Calculated properties

Task: estimate the OFR2 result for Tl₃AsSe₃ in No. 160 (at 1.5 GPa).
Answer: calculated smallest valence-to-conduction band gap at the same k-point 0.369 eV
Measurements on Tl3AsSe3 (R3m) at ambient pressure find a band gap of 1.3 eV.

Task: estimate the HSE result for InAlP₂ in No. 160 ((11-20) plane strained biaxially by +3%, remaining dimensions unchanged).
Answer: calculated smallest valence-to-conduction band gap at the same k-point 1.732 eV
Experiment gives In0.5Al0.5P (zincblende random alloy, F-43m) a smallest direct gap of 2.6 eV (film, low-temperature optical absorption).

Task: estimate the HSE result for Tl₂BaCd₂O₄ in No. 12.
Answer: calculated smallest valence-to-conduction band gap at the same k-point 2.197 eV

Task: estimate the mTASK result for HgCdSTe in No. 160 (remark: doubtful: the gap is so narrow that the bands may be crossed or inverted).
Answer: calculated smallest valence-to-conduction band gap at the same k-point 0.110 eV